Pb2YSbO6 (space group C2/c) by Meep, on r²SCAN with the gap of HSE06 → efficiency η of a metalens zone (λ = 633 nm) 43.3 %
CdAlSbSe (space group R3m) by HSE06 hybrid DFT → formation energy per atom -0.55 eV atom⁻¹
AlTi4N3 (space group P63/mmc) by r2SCAN meta-GGA → density 4.81 g/cm^3, energy relative to competing phases -22 meV atom⁻¹, cohesive energy Ec 6.22 eV atom⁻¹, total DOS at the Fermi energy 0.15 per eV per atom; vs measured: density 4.7 g/cm³ (413 MAX phase)
LiZr2Rh3 (space group P-3m1) by r2SCAN meta-GGA → density 8.58 g/cm^3, energy relative to competing phases -33 meV atom⁻¹, cohesive energy Ec 5.65 eV atom⁻¹, total DOS at the Fermi energy 0.33 per eV per atom
PaVO5 (space group C2/c, monoclinic) by r²SCAN+rVV10 → formation energy per atom -3.18 eV atom⁻¹
CdGa3As3Se (space group Pmm2, orthorhombic), temperature: 300, grain: 20 by Boltzmann equation in PET-MAD, on a structure that the potential relaxed and DFT didn't → direction-averaged κL for 20 nm grains at 300 K from the phonon BTE with an MLIP 2.197 W m-1 K-1
NbV2S (space group Cmcm, orthorhombic) by r2SCAN meta-GGA → density 6.89 g/cm^3, energy relative to competing phases 50 meV atom⁻¹, cohesive energy Ec 5.32 eV atom⁻¹, total DOS at the Fermi energy 0.88 per eV per atom
tetragonal SiS2 (space group I-42d) by r2SCAN meta-GGA → V/N 22.4 Å^3/atom; vs measured: volume 21.34 Å³/atom (diffraction)
RbTl2Sn2 (space group I4/mmm, tetragonal), (105) face by r²SCAN+rVV10 → surface energy per unit area 0.55 J/m2
K3BrCl2 (space group P-3m1, trigonal) by BSE on r²SCAN → linear dichroism in Cl K-edge XAS 0.03 Mb, E_CBM − E_peak for the first Cl K-edge XANES peak (BSE) 0.3 eV
MgHgZn2Te4 (space group I-42m, tetragonal) by r²SCAN+rVV10 → density 5.81 g/cm^3, energy relative to competing phases 18 meV atom⁻¹, cohesive energy Ec 2.54 eV atom⁻¹
Ba2LuSbO6 (space group Fm-3m) by r²SCANh → formation energy per atom -2.96 eV atom⁻¹
V12O29 (space group Pm, monoclinic) by r²SCAN+U (remark: the magnetic order is undecided) → maximum on-site magnetic moment 0.98 Bohr magnetons, μ0M 0.04 T, magnitude of the spin polarization at the Fermi level 99 %, min(E_non-FM) − EFM 0.0 meV per magnetic atom
AuTl3Bi (space group C2/m, monoclinic) by r2SCAN meta-GGA → computed E_gap 0.00 eV
Ti4CoBi2 (space group I4/mcm, tetragonal) by r²SCAN, from the optical spectrum → Drude plasma frequency 1.36 eV
PrNi2Sn2 (space group I4/mmm, tetragonal), (116) face, ISPIN = 1 by r²SCAN+rVV10 → work function 4.02 eV
Y2ZrO5 (space group Cmcm, orthorhombic), temperature: 300 by HSE06 hybrid DFT → κL along the highest-κL direction (BTE, HSE06, 300 K) 14.18 W m-1 K-1, mean lattice contribution to the thermal conductivity at 300 K with all elements monoisotopic (Boltzmann equation, HSE06) 11.86 W m-1 K-1, four-phonon scattering rate normalized to the total rate for heat-carrying phonons at 300 K (BTE at the HSE06 level) 5.2 %, phonon mean free path at 50% cumulative lattice thermal conductivity at 300 K (BTE, HSE06) 61.4 nm, aa component of the lattice thermal conductivity tensor at 300 K (phonon Boltzmann equation, DFT-HSE06) 12.09 W m-1 K-1, κ_lat along the b axis at 300 K from the phonon Boltzmann equation in HSE06 9.20 W m-1 K-1
TaSbO5 (space group C2/c, monoclinic), (11-2) face by r²SCAN+rVV10 → VBM depth below vacuum 6.87 eV
ZnGaSbTe (space group R3m) by HSE06+D3 → V/N 27.6 Å^3/atom
β1-PdZn by r2SCAN meta-GGA → formation energy per atom -0.60 eV atom⁻¹
Ca2Ge7O16 (space group P-4b2, tetragonal) by HSE06 hybrid DFT → ion-clamped dielectric constant 3.15, frequency of the softest optical mode at the Brillouin-zone center 41 1/cm, highest Γ-point phonon frequency including LO–TO splitting 901 1/cm
Ti5Sn2 (space group C2/m, monoclinic), (401) face by DFT (PBEsol) → work function 4.21 eV
zirconium tin carbide MAX phase by r2SCAN meta-GGA → absolute ratio of negative- to positive-Grüneisen mode contributions to thermal expansion at 300 K, calculated with r²SCAN 0.00 %, mean linear thermal expansion coefficient at 300 K within the full quasi-harmonic approximation (r2SCAN) 8.0 ×10⁻⁶ K⁻¹; vs measured: linear thermal expansion coefficient 8.3 10⁻⁶/K (211 MAX phase, polycrystal, dilatometry)
Na2GeS3 (space group P2_1/c, monoclinic) by r²SCAN+rVV10 → bulk modulus K 23 GPa
FeCo5 (space group Cmmm) by r2SCAN meta-GGA → maximum on-site magnetic moment 2.95 Bohr magnetons, μ0M 2.09 T, magnitude of the spin polarization at the Fermi level 56 %, min(E_non-FM) − EFM 155 meV per magnetic atom
MgScAlO4 (space group R3m, rhombohedral) by DD-r²SCANH → computed E_gap 7.68 eV
AgCu2AsS4 (space group Pmn2_1, orthorhombic), (010) face by r2SCAN meta-GGA → VBM depth below vacuum 5.42 eV
Rb2AgTaTe4 (space group Fddd) by r²SCAN+rVV10 → formation energy per atom -0.73 eV atom⁻¹
Mn2O(BO3) (space group P2_1/c, monoclinic) by PBEsol, on the structure from r²SCAN+U, of the electrons alone, at long wavelengths → PBEsol refractive index 2.655, PBEsol-calculated refractive-index anisotropy Δn 0.617
Al11Se16 (space group P-4m2, tetragonal) by r2SCAN meta-GGA → magnetic moment 0.00 Bohr magnetons per atom
MgSnP2 (space group I-42d, tetragonal) by r²SCAN, from the elastic constants → compressional wave speed in the polycrystal 5.48 km/s, polycrystalline shear wave velocity vs 2.94 km/s, Debye characteristic temperature from elastic data 331 K
chalcopyrite zinc germanium phosphide by r2SCAN meta-GGA → formation energy per atom -0.29 eV atom⁻¹; vs measured: formation enthalpy -96.7 kJ/mol